DFT results

C10H4N2S4 (P2_1/c); r²SCAN+rVV10; volume per atom 13.5 Å^3/atom; vs measured: volume = 14.19 Å³/atom (223 K, diffraction)